DFT results

Formula	Space group	System	Theory	Remark	Calculated electronic band gap [eV]	experimental value
α-lithium gallate	-	-	DFT-PBEsol	-	4.02	LiGaO2 (Pna21): band gap 5.2 eV
rhombohedral ordered LiCl0.75Br0.25	R-3m	-	DFT-HSE06	-	6.32	-
1T-SnSSe	-	-	PBE+D3(BJ)	-	0.75	SnSSe (alloy, P-3m1): band gap 1.59 eV (nanostructure, diffuse reflectance)
NiAs-type manganese antimonide(11-20)	-	8.2 Å thick film	DFT-PBE	-	0.00	-
orthorhombic LiSi2N3(110)	Cmc2_1	4.6 Å thick film	PBE+D3(BJ)	-	3.41	bulk LiSi2N3 (Cmc21): optical gap 6.4 eV (the energy of exciton creation, at an unstated temperature, by diffuse reflectance)
trigonal In2NAs(11-20)	P3m1	5.8 Å thick film	PBE+D4	-	0.37	-
Nb (niobium)	-	film, in (001) orientation,, ca. 10 Å thick, outermost niobium exchanged for silver	PW91	-	0.00	-
orthorhombic Zn3S2Se(100)	Imm2	9.6 Å thick film	PBEsol+D3(BJ)	-	2.46	-
monoclinic ordered In0.5Ga0.5AlO3	Cm	-	HSE06@PBE	-	4.59	-
triclinic SnGeSi4	P-1	-	DFT-HSE06	-	1.01	-
RbAu	Pm-3m	-	HSE06@PBE	-	0.49	-
B1 cerium monotelluride	-	-	HSEsol	-	0.00	-
monoclinic As2S3 (arsenic trisulfide)	P2_1/c	two-dimensional structure, 2-layer-thick film	HSE06@PBE	-	2.55	bulk As2S3 (monoclinic alpha (orpiment), P21/c): band gap 2.7 eV (optical absorption)
CrMn3Te4	P-3m1	(10-10) surface, 7.1 Å film	DFT-PBE	not the ground state	0.00	-
wurtzite zinc telluride(11-20)	-	8.7 Å thick film	DFT (LDA)	-	2.10	ZnTe (P63mc): optical gap 3.13 eV (nanostructure, 1.5 nm, (11-20) face, UV-Vis absorption)
L10 CuNi(110)	-	7.1 Å thick film	BLYP	-	0.00	-
tetragonal ordered Sc0.75In0.25N(110)	P4/mmm	9.1 Å thick film	DFT (LDA)	-	0.98	-
tetragonal ordered Hf0.2Zr0.8O2(101)	I4/m	8.5 Å thick film	DFT-PBE	-	3.80	-
cubic ordered V3Ge0.5Si0.5	Pm-3	-	DFT-r2SCAN	-	0.00	-
monoclinic Ca12N4AsP3	Pm	-	DFT-PBE	-	1.17	-
monoclinic InScAl2O6 (indium scandium aluminum oxide)	P2_1/c	-	DFT-PBEsol	-	1.85	-
baddeleyite-type TiO2	P21/c	-	DFT (LDA)	-	2.22	TiO2 (I41/amd): band gap 3.31 eV (powder, diffuse reflectance)
monoclinic Mo3S4Se2	Cm	-	DFT-r2SCAN	-	0.83	-
orthorhombic Sb2S3 (antimony trisulfide)	Pnma	-	DFT (LDA)	-	1.05	band gap 1.63 eV (300 K, direct)